Calculated properties

We ran DFT-PBEsol on YSc2GaN4 (I4/mmm, No. 139) (-3% isotropic strain within the (100) plane) and found that its calculated VBM–CBM gap is 0.2 eV.
We ran PET-OMat-S (machine-learned potential) on In3PSb2 (P3m1, No. 156) and found that its Voigt–Reuss–Hill shear modulus is 20.42 GPa, its VRH-averaged elastic modulus E is 52.59 GPa, its elastic stiffness constant C11 is 72.79 GPa, its elastic stiffness constant C12 is 28.70 GPa, its elastic stiffness constant C13 is 21.00 GPa and its elastic stiffness constant C33 is 84.56 GPa.
Experiment gives Mo2Se3Te (alloy, P63/mmc) an optical gap of 1.42 eV (1 layer, photoluminescence peak). We ran HSE06@PBE on Mo2Se3Te (P3m1) (-1.5% uniaxial strain along [0001]) and found that its calculated VBM–CBM gap is 0.9 eV.
When Nb2TiVO8 (Pmmm, No. 47) (+3% isotropic strain within the (001) plane) is calculated with DFT-PBEsol, the calculated VBM–CBM gap is 0.0 eV.
We ran PBE+D3(BJ) on AgH4BiO4 (P2/m, No. 10) and found that its electron effective mass m* is 0.59 m_0.
We ran optB88-vdW on TiSe2 (titanium(IV) selenide) (P-3m1, No. 164) (keeping the TiS2 lattice) and found that its density of states N(E) averaged over approximately E_F ± 0.2 eV is 0.314 states/eV per atom and its Fermi velocity averaged over the Fermi surface is 4.582 10⁵ m/s.
We ran PET-OMat-S (machine-learned potential) on Fe2CoPt2Ir3 (Pmm2, No. 25) and found that its lowest q = 0 optical phonon frequency ν_opt (minus sign if imaginary) is 87.23 cm⁻¹.
We ran DFT-PBE on In2Ga2SeTe3 (Fmm2, No. 42) ([010], [100] shear strain component = +1.8%) and found that its strain energy E_s is 0.415 meV atom⁻¹ and its shearing stress (τ) is 0.247 GPa.
When LaBiFe2O6 (R3, No. 146) is calculated with DFT-PBEsol, the heat of formation is -1.9 eV per atom.
In experiments on unstrained Fe0.25Pt0.75 (alloy, Fm-3m), the saturation moment per atom is 0.94 μB (4.2 K, magnetization). When Pt3Fe (Pm-3m, No. 221) (keeping the Ni3Fe lattice) is calculated with RPBE, the magnetic moment is 0.9 μB/atom.
When AgS (F-43m, No. 216) is calculated with PET-OMat-S (machine-learned potential), the heat of formation is 0.1 eV per atom.
When HfZr4O10 (I4/m) (+1.5% biaxial strain in the (100) plane) is calculated with DFT (r2SCAN), the calculated lowest direct band-gap energy E_dir is 4.013 eV.
In the lab, ZrO2 (Fm-3m) shows a band gap of 5.8 eV (cubic fluorite, indirect). We ran hybrid DFT (HSE06) on cubic ZrO2 (Fm-3m) and found that its calculated VBM–CBM gap is 5.1 eV.
We ran DFT (LDA) on Cu6FeGeS8 (F-43m, No. 216) (at 20 GPa) (remark: doubtful) and found that its maximum spin magnetic moment on a single atom is 0.000 μB.
We ran DFT (r2SCAN) on NaAuBr2 (R-3m, No. 166) and found that its cell volume per atom is 25 Å^3/atom.
We ran r2SCAN+D3(BJ) on CuSn3O4 (Pmm2, No. 25) (keeping the CdSn3O4 lattice) and found that its average distance from each atom to its closest neighbor is 2.065 Å and its mean distance d_avg of the 4 nearest atoms from the Cu site is 1.925 Å.
We ran DFT-PBE on SrAl6HfO12 (C2, No. 5) (-1.5% isotropic strain within the (001) plane) and found that its largest O–ligand distance in the first coordination shell is 1.834 Å and its ε_⊥ (normal to the (001) plane) is 0.351 %.
When TiAl (titanium monoaluminide) (P-6m2, No. 187) (+0.8% isotropic strain within the (11-20) plane) is calculated with PET-OMat-S (machine-learned potential), the cell volume per atom is 17 Å^3/atom.
We ran hybrid DFT (HSE06) on a nanosheet of InSe (indium(II) selenide) (+1% uniaxial strain along the shortest lattice vector) and found that its VBM depth below vacuum is 5.8 eV.
We ran PW91 on TaAs (tantalum monoarsenide) (F-43m, No. 216) and found that its density of states N(E) averaged over approximately E_F ± 0.2 eV is 1.133 states/eV per atom.
In the lab, CoPt (P4/mmm) shows a = 2.691, c = 3.684 Å (diffraction). In the lab, CoPt (phase not stated) shows a density of 15.7 g/cm³ (X-ray density). We ran DFT-PBEsol on L10 CoPt and found that its ρ is 16.33 g/cm3, its average distance from each atom to its closest neighbor is 2.623 Å, its length of lattice vector a is 2.656 Å, its c is 3.662 Å and its mean distance d_avg of the 12 nearest atoms from the Co site is 2.634 Å.
Experiment gives unstrained Hf5Ga3 (P63/mcm) a volume of 19.48 Å³/atom (diffraction). We ran DFT (r2SCAN) on Hf5Ga3 (P63/mcm, No. 193) (-1.2% isotropic strain within the (0001) plane) and found that its cell volume per atom is 19 Å^3/atom.
When unstrained BP (zinc blende, F-43m) is measured, the highest zone-centre phonon is 794 cm⁻¹ (300 K, Raman scattering). We ran GFN1-xTB (tight binding) on wurtzite boron monophosphide (-1% isotropic strain within the (0001) plane) (remark: without LO-TO splitting) and found that its highest-frequency Γ mode without LO–TO splitting is 807 cm⁻¹.
We ran DFT-PBEsol on rock-salt NaCl and found that its electron effective mass m* is 0.39 m_0.